First-principles data

We ran vdW-DF-cx on Zr2HfO6 (I4/mmm) and found that its volume is 10.9 Å³ per atom. Experiment gives Mn2AlB2 (Cmmm) a volume of 9.35 Å³/atom (diffraction). We ran DFT-PBE on Mn2AlB2 MAB phase and found that its volume is 9.1 Å³ per atom. When ordered Sn0.1Si0.9 (I-4m2) (under uniaxial strain of +1% in the [001] direction) is calculated with PET-MAD-S 1.6 (machine-learned potential), the volume is 21.5 Å³ per atom. When Hf3Ti2MoN6 (Pm) (-2.4% biaxial strain in the (010) plane) is calculated with DFT-PBEsol, the volume is 10.1 Å³ per atom. When TiTaSi2 (P-6m2) (-1.2% uniaxial strain along [001]) is calculated with DFT-PBEsol, the volume is 15.1 Å³ per atom. We ran EAM (force field) on CoPd (P3m1) and found that its volume is 13.2 Å³ per atom. When ordered NiGe0.5Si0.5 (Pmn21) (under uniaxial strain of -2.4% in the [100] direction) is calculated with DFT-PBE, the volume is 12.9 Å³ per atom. We ran MACE-MPA-0 (machine-learned potential) on AlB2Sb2P (P3m1) and found that its volume is 18.6 Å³ per atom. We ran DFT-PBEsol on In2NP (P3m1) and found that its volume is 20.0 Å³ per atom. Experimentally, InBi (P4/nmm) has a volume of 29.88 Å³/atom (diffraction). When CsCl-type InBi is calculated with DFT (r2SCAN), the volume is 29.1 Å³ per atom. We ran rev-vdW-DF2 on TaMoSe4 (P-6m2) and found that its volume is 21.7 Å³ per atom. We ran DFT-PBEsol on RhAuCd4 (I422) and found that its volume is 19.5 Å³ per atom.